DFT results

When InSnW6 (space group Pm-3, No. 200) is calculated with LDA (remark: doubtful: it includes the strain energy of another functional's geometry), the formation enthalpy is 0.35 eV/atom.
We ran rVV10 on IrS4Sn (space group P2/m, No. 10) and found that its formation enthalpy is -0.49 eV/atom.
When F6Li2Nb (P-31m) is measured, the volume is 10.95 Å³/atom (diffraction). When F6Li2Nb (space group P-31m, No. 162) is calculated with PET-OMAD-S (machine-learned potential), the mean atomic volume is 10.8 A^3/atom.
We ran PET-MAD-S 1.6 (machine-learned potential) on ordered Hf0.5Zr0.5Ag4 (space group C2/m, No. 12) and found that its Voigt–Reuss–Hill shear modulus is 34.75 GPa, its Hill-averaged Young's modulus is 93.91 GPa, its Poisson's ratio from the Hill-averaged bulk and shear moduli is 0.351, its aggregate compressional wave velocity V_P is 3.819 km s⁻¹, its transverse elastic wave velocity in the polycrystal is 1.830 km s⁻¹ and its Θ_D (elastic) is 233.2 K.